| formula | symmetry | case | method | result | experiment |
|---|---|---|---|---|---|
| trigonal MgPbSnSe3 | P3m1 | - | PBEsol | formation energy -0.71 eV/atom | - |
| orthorhombic ordered KSn0.5Ge0.5Te2 | Fmm2 | - | HSE06 | lowest optical phonon at the zone centre (negative if imaginary) 19.98 cm⁻¹ | - |
| tetragonal Cu2ZnPbSe4 | I-42m | - | TASK | calculated band gap 0.00 eV | - |
| α-cristobalite germania | - | biaxially strained by +3% in the (110) plane, cell otherwise fixed | r²SCAN+D3(BJ)-ATM | lowest optical phonon at the zone centre (negative if imaginary) 69.52 cm⁻¹; mean electronic relative permittivity 2.731; long-wavelength refractive index (mean over directions) 1.653 | unstrained GeO2 (P42/mnm): electronic permittivity = 4.4 (along c); unstrained GeO2 (quartz, P3121): refractive index = 1.735 |